Q: What does GGA-PBEsol give for Sc3PbC (Pm-3m, cubic)?
A: The volume per atom is 18.3 Å³/atom.

Task: estimate the AM05 result for ordered Mg0.5Cd0.5SnO3 (R3, rhombohedral).
Answer: conduction-band effective mass 0.21 mₑ

Task: estimate the GGA-PBEsol result for ordered Sn0.25Ge0.5Si0.25O2 (C2, monoclinic) (remark: without LO-TO splitting).
Answer: highest phonon wavenumber at q = 0 (without LO–TO splitting) 1033 cm⁻¹

Task: estimate the PBE+D3 result for AlOCl (Pmmn, orthorhombic) (uniaxially strained by +1% along [100]).
Answer: volume per atom 15.2 Å³/atom
Experiment gives unstrained AlOCl (Pmmn) a volume of 16.71 Å³/atom (diffraction).

Task: estimate the PBE0+D3(BJ)-ATM result for Mg2CdZn2Te5 (Imm2) (-0.75% biaxial strain in the (010) plane).
Answer: calculated lowest direct bandgap 3.028 eV

Task: estimate the GGA-PBE result for Sn3Ge3Si2 (P3m1) (at 3 GPa).
Answer: change in cell volume -5.303 %

Q: What does r²SCAN give for MoP2 (C2/m) (+3% biaxial strain in the (001) plane)?
A: The average DOS within approximately ±0.2 eV of the Fermi level is 0.305 states/eV per atom.

Q: What does GGA-PBE give for CaNi2P2 (I4/mmm, tetragonal) (uniaxially strained by +2.4% along [001])?
A: The volume per atom is 14.5 Å³/atom.

Q: What does GGA-PBEsol give for Nd2O2Se (P-3m1) (+2% biaxial strain in the (0001) plane, other dimensions held)?
A: The net magnetic moment μ is 1.20 μB per atom.

Task: estimate the GGA-PBE result for ordered Sn0.1Si0.9 (Imm2, orthorhombic) (remark: doubtful: it includes the strain energy of another functional's geometry).
Answer: formation enthalpy 0.06 eV per atom

Task: estimate the r²SCAN result for KOsCa2O6 (Fm-3m, cubic).
Answer: average DOS within approximately ±0.2 eV of the Fermi level 0.352 states/eV per atom, spin polarization ratio near the Fermi energy 91.02 % and largest local magnetic moment (spin contribution) 0.435 Bohr magnetons

Q: What does GFN1-xTB (tight binding) give for B2NP (P3m1, trigonal) (remark: without LO-TO splitting)?
A: The highest phonon wavenumber at q = 0 (without LO–TO splitting) is 881 cm⁻¹.

Task: estimate the GGA-PBE result for VWCN (Pmm2).
Answer: theoretical density 11.20 g/cm3, mean NN distance 2.136 Å, lattice constant a 2.770 Å, lattice constant b 2.851 Å, lattice parameter c 4.897 Å and V-site bond length averaged over the 6 nearest neighbours 2.134 Å

Q: What does r²SCAN give for CsCl-type MgRh (Pm-3m)?
A: The average DOS within approximately ±0.2 eV of the Fermi level is 0.492 states/eV per atom and the average Fermi velocity is 7.385 10⁵ m/s.

Q: What does HSE give for Gd2NClI2 (P-4m2)?
A: The largest local magnetic moment (spin contribution) is 6.983 Bohr magnetons.

Task: estimate the r2SCAN+rVV10 result for SiS2 (P21/c, monoclinic).
Answer: calculated E_g 3.36 eV